DFT results

r2SCAN+rVV10 predicts that tetragonal Ba<sub>4</sub>Rb<sub>3</sub>O in P4/mmm, tetragonal has a calculated density of 2.79 g/cm3, a cohesive energy (E<sub>coh</sub>) of 2.32 eV/atom and a DOS at the Fermi level of 0.749 per eV per atom.

PBEsol predicts that Sc2SF2 in P-3m1 has a net magnetization of 0.0 μB/atom.

HSE06 predicts that TlBF4 in I41/amd has a computed band gap of 7.2 eV.

r2SCAN, from the Fermi surface predicts that orthorhombic CoFeY in Imma, orthorhombic has an average plasma frequency of 3.44 eV.

r²SCAN predicts that monoclinic Sn<sub>2</sub>OF<sub>2</sub> in C2/m, monoclinic has a calculated density of 5.11 g/cm3, an E<sub>hull</sub> (compound itself excluded from the hull) of 8 meV/atom and a cohesive energy (E<sub>coh</sub>) of 4.22 eV/atom. Measurements on it find a density of 5.11 g/cm³ (single crystal, measured density).

r²SCAN gives cubic CdLi<sub>2</sub>Ge in F-43m, cubic a calculated density of 4.95 g/cm3, an E<sub>hull</sub> (compound itself excluded from the hull) of 8 meV/atom and a cohesive energy (E<sub>coh</sub>) of 2.35 eV/atom.

r2SCAN+rVV10 predicts that cubic AgTe<sub>3</sub> in Im-3m, cubic has a volume per atom of 28 A^3/atom. In experiments on AgTe3 (R3m), the volume is 28.44 Å³/atom (diffraction).

r2SCAN+rVV10 gives tetragonal CrSBr in P4<sub>2</sub>/mmc, tetragonal an electron density-of-states effective mass of 0.36 m₀, a minimum directional electron effective mass of 0.09 m₀, a heaviest principal electron mass of 1.85 m₀, a CB to CB+1 separation ΔE at the CBM k-point of 0.30 eV, a valence-band DOS effective mass of 1.18 m₀ and a lowest hole effective mass in any crystal direction of 0.37 m₀.